Calculated properties

| Crystal | Space group | experiment | Method | Remark | Volume [Å³/atom] |
|---|---|---|---|---|---|
| olivine magnesium orthosilicate | - | volume = 10.37 Å³/atom (diffraction) | optB86b-vdW | - | 10.5 |
| GdFe3(BO3)4 | R32 | volume = 9.87 Å³/atom (297 K, diffraction) | RPBE | - | 10.6 |
| rubidium cobalt fluoride (RbCoF3) | Pm-3m | - | LDA | - | 12.8 |
| α-tin monoselenide | - | SnSe (Fm-3m): volume = 27.27 Å³/atom (diffraction) | r2SCAN | - | 28.2 |
| antifluorite potassium selenide | Fm-3m | volume = 37.69 Å³/atom (diffraction) | BEEF-vdW | - | 39.8 |
| rutile chromium dioxide | P42/mnm | volume = 9.50 Å³/atom (diffraction) | PBE0 | - | 9.3 |
| monoclinic GeP | C2/m | volume = 20.75 Å³/atom (90 K, diffraction) | AM05 | it relaxed far from the starting structure | 31.6 |
| Ag2GeS3 | Cmc21 | volume = 22.06 Å³/atom (diffraction) | BEEF-vdW | - | 23.8 |
| α-MnMoO4 | C2/m | volume = 14.23 Å³/atom (diffraction) | LAK | - | 14.4 |
| α-GeTe | R3m | GeTe (Fm-3m): volume = 27.27 Å³/atom (diffraction) | PBE+D3 | D3 may have made this false | 28.4 |
| TiRh3 | Pm-3m | volume = 13.96 Å³/atom (diffraction) | OFR2 | - | 13.8 |
| EuCdGeS4 | Ama2 | - | HSEsol | - | 23.5 |
| Na3WO4Cl | P4/nmm | volume = 16.83 Å³/atom (293 K, diffraction) | r2SCAN+D3 | - | 16.1 |
| lacunar spinel GaNb4S8 | - | volume = 19.14 Å³/atom (293 K, diffraction) | r2SCANh | - | 19.3 |
| uranium tetraboride (UB4) | P4/mbm | volume = 9.96 Å³/atom (diffraction) | HSEsol | - | 9.8 |
| cerium tritelluride (CeTe3) | Cmcm | CeTe3 (Ama2): volume = 31.13 Å³/atom (diffraction) | vdW-DF3-opt2 | - | 30.7 |
| Pb2Nb2O3(SeO3)4 | C2/c | volume = 15.45 Å³/atom (293 K, diffraction) | revTPSS | - | 16.0 |
| rubidium antimonide RbSb | P212121 | volume = 42.17 Å³/atom (diffraction) | r2SCAN+rVV10 | - | 41.9 |
| Cd12Ge17B8O58 | P-4 | volume = 11.02 Å³/atom (293 K, diffraction) | SCAN | - | 11.1 |
| Ba3P3O10Cl | Pca21 | volume = 16.64 Å³/atom (293 K, diffraction) | r2SCAN+D4 | - | 16.5 |
| eulytite (bismuth orthosilicate) | - | volume = 14.38 Å³/atom (diffraction) | SCAN | - | 14.3 |
| manganese(II) tungstate (MnWO4) | P2/c | volume = 11.58 Å³/atom (diffraction) | PET-OMATPES (a learned potential that was trained on r2SCAN), at its own relaxed structure and not DFT's | - | 11.4 |
| strontianite (SrCO3) | Pnma | volume = 12.95 Å³/atom (diffraction) | HSE06 | - | 13.1 |
| spinel cadmium chromium sulfide | - | volume = 19.05 Å³/atom (diffraction) | r2SCAN+rVV10 | - | 19.2 |